## K2Be2AsSb (P-6m2)
LDA results
remark: doubtful; without LO-TO splitting
maximum zone-center phonon frequency (no LO-TO splitting): 633 cm^-1

## Br7ClTaY (#1)
LDA results
remark: doubtful: the cell may not be fully relaxed
electron effective mass m*: 1.46 m_e

## AsBFeNi (#6), pressurized to 6 GPa
PBEsol results
lattice parameter along the a axis: 5.344 Å
lattice parameter b: 2.909 Å
cell parameter along the c axis: 5.754 Å
density: 7.832 g/cc
average nearest-neighbor distance: 2.093 Å

## Co2Si6Zr (#164), (11-20) biaxial strain, ε = -1%
PBE results
lattice parameter along the a axis: 3.670 Å
cell parameter along the c axis: 11.13 Å
density: 4.783 g/cc
average nearest-neighbor distance: 2.327 Å
minimum distance from Zr to its nearest neighbors: 2.729 Å
longest Zr bond length in the first coordination shell: 3.011 Å

## ScBN2 (P-6m2)
LDA results
mean atomic volume: 12.5 A^3/atom

## HfNb4N5 (Immm)
PET-MAD-S 1.6 (machine-learned potential) results
lowest zone-centre optic mode frequency (negative when imaginary): -85.03 cm^-1

## In6SSe5, freestanding sheet, in-plane εxx = εyy = -1%
MS2 results
remark: doubtful
mh* (harmonic average over directions): 3.618 m_e

## BOW4 (#119)
PBEsol results
remark: doubtful: it includes the strain energy of another functional's geometry
formation energy: -0.14 eV atom⁻¹

## rock-salt lead monoselenide (#225), -1.6% [110] uniaxial strain
LDA results
remark: without LO-TO splitting
maximum zone-center phonon frequency (no LO-TO splitting): 55 cm^-1
measured: unstrained PbSe (Fm-3m): zone-centre TO phonon = 44 cm⁻¹ (300 K)

## C4Nb3Ta (#65)
TPSS results
density of states within about 0.2 eV of the Fermi energy: 0.343 states/eV per atom

## AlO3V (#148), (0001) biaxial strain, ε = -3%
optB86b-vdW results
total magnetic moment per atom: 0.20 Bohr magnetons per atom

## Co2Fe2Ni7Ti (#115)
MACE-MPA-0 (machine-learned potential) results
formation energy: -0.17 eV atom⁻¹

## cubic barium zirconium oxide (#221), relaxed from Pm-3m
PBEsol results
mean atomic volume: 14.6 A^3/atom
measured: volume = 14.73 Å³/atom (diffraction)

## Ge5N8Si (#216), (001) biaxial strain, ε = -2%
PBE+D3(BJ) results
calculated minimum vertical band gap: 1.876 eV

## AlFeO3 (#148)
PBE results
density: 4.503 g/cc
average nearest-neighbor distance: 1.905 Å
lattice parameter along the a axis: 4.957 Å
cell parameter along the c axis: 13.60 Å
average nearest-neighbor distance at the 5-coordinate Fe site: 2.046 Å

## Sr2RuNbO6 (C2/m), +0.8% biaxial strain in the (001) plane
PBEsol results
lattice parameter along the a axis: 9.759 Å
lattice parameter b: 5.623 Å
cell parameter along the c axis: 5.598 Å
density: 6.202 g/cc
average nearest-neighbor distance: 2.104 Å
minimum distance from Sr to its nearest neighbors: 2.593 Å